First-principles data

At the DFT (PBEsol) level, CsLaIn2I6 (space group No. 146) (remark: without LO-TO splitting) shows a highest-frequency Γ mode without LO–TO splitting of 130 cm-1.
At the HSE12s level, AuPt3 (space group Pmmm) shows an electronic DOS in a window of about ±0.2 eV centered on the Fermi energy of 0.900 states/eV per atom and a ⟨vF⟩ of 4.208 10⁵ m/s.
According to DFT (PBEsol), ordered InP0.75Sb0.25 (space group No. 160) has a lowest Γ-point phonon frequency excluding acoustic modes (imaginary reported as negative) of 30.64 cm-1.
According to r2SCAN+rVV10, CaFeOS (space group P21) (+1.2% biaxial strain in the (100) plane) has a net magnetic moment μ of 0.00 μ_B/atom.
According to optB88-vdW, Bi2STeI2 (space group P3m1) has a cell volume per atom of 36.1 Å3/atom.
According to HSE06 hybrid DFT, ordered In1.5Al0.5NP (space group No. 8) has an E_form of -0.18 eV per atom.
According to r2SCAN-L, ordered TiSiTe0.5Se0.5 (space group No. 99) (remark: doubtful: it relaxed to a cell whose proportions differ from the given one's by over 8%) has an electronic DOS in a window of about ±0.2 eV centered on the Fermi energy of 0.288 states/eV per atom.
According to PBEsol+DMFT, Ta5NbN6 (space group No. 174) has a calculated energy gap of 0.00 eV.
At the DFT-LDA level, CaO (space group No. 186) shows a cell volume per atom of 15.4 Å3/atom. Measurements on CaO (Fm-3m) find a volume of 13.92 Å³/atom (300 K, diffraction).
According to HISS, ordered In0.6Ga0.4As0.2Sb0.8 (space group No. 160) (on the lattice of In3Al2AsSb4) has a calculated Eg (direct) of 0.390 eV.
According to r2SCAN meta-GGA, Nb6MoRh (space group No. 65) has an electronic DOS in a window of about ±0.2 eV centered on the Fermi energy of 0.580 states/eV per atom.
According to WC, Ti6PdPb (space group Pm-3) (remark: doubtful: the average over energy may be far from the value at the Fermi level itself, and can even change the other way) has an electronic DOS in a window of about ±0.2 eV centered on the Fermi energy of 1.090 states/eV per atom.
According to DFT (PBEsol), Ga2AlP3 (space group P3m1) has a cell volume per atom of 20.2 Å3/atom.
At the HSE06 hybrid DFT level, LuYO3 (space group No. 11) shows a ΘD (elastic) of 306.0 K.
At the DFT-LDA level, CsNa2Bi (space group No. 166) (remark: doubtful: it relaxed to a cell whose proportions differ from the given one's by over 8%) shows an E_form of -0.46 eV per atom.
According to rVV10, Mg2Nb2IBr7 (space group Cm) has an E_form of -1.22 eV per atom.